[PET-OMat-S (machine-learned potential)] orthorhombic BGa3In2Sb6 in Pmm2: volume per atom = 30 Å³/atom
[optB88-vdW] MgTi11Si8 in P4/m (remark: doubtful: it includes the strain energy of another functional's geometry): E_f = -0.6 eV atom⁻¹
[GW (G0W0@PBE)] cubic O3SnSr, under uniaxial strain of +2% in the [001] direction, other dimensions fixed: computed bandgap energy = 2.1 eV [experiment: O3SnSr (Pnma): optical gap = 3.88 eV (298 K, direct allowed, undoped sample, UV-visible absorption)]
[PET-OMat-S (machine-learned potential)] TiRuIrAl in P4mm, +1% uniaxial strain along [110] (remark: without LO-TO splitting): maximum zone-center phonon frequency (no LO-TO splitting) = 396 cm-1
[r²SCAN] trigonal Cd2HgS3 in P3m1: reciprocal of the direction-averaged inverse hole effective mass = 0.189 m_0
[PBEsol] FeB-type PtY in Pnma: DOS near EF (about ±0.2 eV) = 0.577 states/eV per atom
[LDA] WZ AsGa, uniaxial strain ε = -2.4% along [1-100]: volume per atom = 22 Å³/atom [experiment: unstrained AsGa (F-43m): volume = 22.59 Å³/atom (diffraction)]
[GW (G0W0@PBE)] tetragonal O3PbTi in P4mm, +2.4% (001) biaxial strain: computed Eg (direct) = 3.053 eV
[r²SCAN] GaS, freestanding sheet, +1.6% in-plane uniaxial strain perpendicular to the shortest lattice vector: lowest optical-branch frequency at the BZ center (negative for an imaginary mode) = 72.32 cm-1
[PBE] W3MoO12 in P4/mmm, -2% uniaxial strain along [001] (remark: doubtful: the gap is so narrow that the bands may be crossed or inverted): computed bandgap energy = 0.1 eV
[PBE] trigonal ClCo2N in P3m1 (remark: doubtful): magnetic moment per atom = 0.3 μ_B/atom
[PET-OMat-S (machine-learned potential)] CoNiSi2 in Pmn21, -2% biaxial strain in the (100) plane: volume per atom = 12 Å³/atom
[PBEsol] orthorhombic NbO5V in Pnma, +3.6% (001) biaxial strain: strain energy = 20.15 meV per atom, average in-plane stress (tensile positive) = 5.629 GPa
[PBE] tetragonal AsEuGaRu2 in I4mm, biaxially strained by +1.5% in the (001) plane, cell otherwise fixed: max. atomic spin moment ms = 6.487 Bohr magnetons, strain energy = 5.247 meV per atom, average in-plane stress (tensile positive) = 3.229 GPa
[PBE] BiS4SbSn, freestanding sheet: computed Eg (direct) = 0.966 eV
[PET-OMat-S (machine-learned potential)] trigonal BiClHgZn in P3m1: volume per atom = 34 Å³/atom
[HSE06@PBE] Rb2PtI6 in Fm-3m: computed bandgap energy = 1.1 eV [experiment: band gap = 1.33 eV (powder)]
[PBE] orthorhombic O4VW in Pmma, uniaxial strain ε = -0.5% along [100]: maximum distance from W to its first-shell neighbors = 1.992 Å, mean strain normal to the load axis = 0.166 %
[LDA] cubic Br3CsSn, -1% (110) biaxial strain: volume per atom = 37 Å³/atom
[PBEsol] InGaAl2N4 in Pm, +0.75% uniaxial strain along [100] (remark: without LO-TO splitting): maximum zone-center phonon frequency (no LO-TO splitting) = 715 cm-1
[PBE+D4] zinc-blende CuCl in F-43m, -1% uniaxial strain along [001]: lowest optical-branch frequency at the BZ center (negative for an imaginary mode) = 136.3 cm-1
[PET-OMat-S (machine-learned potential)] Ca2Ti2MnO8 in C2/m, +1% biaxial strain in the (001) plane: strain energy = 1.366 meV per atom, average in-plane stress (tensile positive) = 1.759 GPa
[PBE] CuAu-I-type MnPd, +5.4% [100]/[001] shear strain: mean NN distance = 2.665 Å, minimum first-shell distance around Mn = 2.665 Å, maximum distance from Mn to its first-shell neighbors = 2.843 Å
[PBEsol] tetragonal Al2GaN4Sc in P-42m, +1.6% (001) biaxial strain (remark: without LO-TO splitting): maximum zone-center phonon frequency (no LO-TO splitting) = 691 cm-1
[TASK] orthorhombic PbSi7 in Amm2: computed bandgap energy = 0.0 eV
[PBE] orthorhombic HfO4Ti in Pmn21: cell parameter a = 3.919 Å, lattice constant b = 6.249 Å, unit cell dimension c = 9.308 Å, mass density = 4.230 g/cm³, mean NN distance = 1.898 Å, minimum first-shell distance around O = 1.801 Å [experiment: HfO4Ti (Pbcn): density = 7.21 g/cm³]
[PBEsol] trigonal AlAsGa3Sb3 in P3m1, -2% (10-10) biaxial strain: DOS near EF (about ±0.2 eV) = 0.035 states/eV per atom
[PBE] triclinic La3NbO14TaY3 in P1 (remark: doubtful: it includes the strain energy of another functional's geometry): E_f = -3.3 eV atom⁻¹
[LDA] hexagonal CuTa in P-6m2 (remark: without LO-TO splitting): maximum zone-center phonon frequency (no LO-TO splitting) = 221 cm-1
[PBEsol] BaCaNI in Pmm2, at 1 GPa: DOS near EF (about ±0.2 eV) = 0.108 states/eV per atom
[PBE] rhombohedral AlGaO4Zn in R3m, under uniaxial strain of +3% in the [11-20] direction, other dimensions fixed: strain energy = 6.969 meV per atom, uniaxial stress σ (positive in tension) = 7.130 GPa
[PBE] monoclinic BaHf2O6Sr in Pm, using the BaSrTi2O6 cell parameters: computed bandgap energy = 3.7 eV